First-principles data

Within r2SCAN, barium uranate (P2<sub>1</sub>/c) is found to have a calculated direct band gap of 2.29 eV. Within r²SCAN0, Cs<sub>2</sub>F<sub>6</sub>HeSi (P-3m1) is found to have a calculated direct band gap of 9.87 eV, a mass density of 3.16 g/cm^3 and an energy relative to the most stable decomposition products of 46 meV atom⁻¹. AuBr<sub>7</sub>Te (P1) was studied in HSE06, where its calculated direct band gap equals 2.01 eV. Cl<sub>4</sub>Cs<sub>2</sub>Mo (P4/mmm) was studied in HSE06, where its calculated direct band gap equals 3.40 eV, its mass density equals 3.10 g/cm^3 and its energy relative to the most stable decomposition products equals 58 meV atom⁻¹. KO<sub>3</sub>Ru (P6<sub>3</sub>/mmc) was studied in HSE06, where its calculated direct band gap equals 2.40 eV. Within HSE06, Al<sub>3</sub>NO<sub>3</sub> (Ima2) is found to have a calculated direct band gap of 4.73 eV. Within HSE06, 2H-barium nickelate is found to have a calculated direct band gap of 3.25 eV. cubic perovskite Br<sub>3</sub>KMg was studied in HSE06, where its calculated direct band gap equals 4.55 eV. Cs2KOsO6 (Fmm2) was studied in HSE06, where its calculated direct band gap equals 2.89 eV and its mass density equals 5.15 g/cm^3. LiMnF3 (R3c) was studied in HSE06, where its calculated direct band gap equals 5.70 eV. copper(II) molybdate (P4<sub>2</sub>/m) was studied in HSE06, where its calculated direct band gap equals 3.80 eV. Within HSE06, AsHgO<sub>3</sub> (P-31m) is found to have a calculated direct band gap of 2.86 eV. Within HSEsol, GaLi<sub>5</sub>Se<sub>4</sub> (Pm) is found to have a calculated direct band gap of 2.21 eV, a mass density of 3.67 g/cm^3 and an energy relative to the most stable decomposition products of 39 meV atom⁻¹. When GaLi5Se4 (monoclinic Li5GaS4-type, P21/m) is measured, the band gap is 3.2 eV (powder, diffuse reflectance spectroscopy). BiCsInSb (C2/m) was studied in HSE06, where its calculated direct band gap equals 1.38 eV. KCO2F (P21/m) was studied in PBE0, where its calculated direct band gap equals 7.77 eV, its mass density equals 1.97 g/cm^3 and its energy relative to the most stable decomposition products equals 18 meV atom⁻¹. LuS<sub>6</sub>TlZr<sub>2</sub> (P6<sub>3</sub>/mcm) was studied in HSE06, where its calculated direct band gap equals 2.60 eV.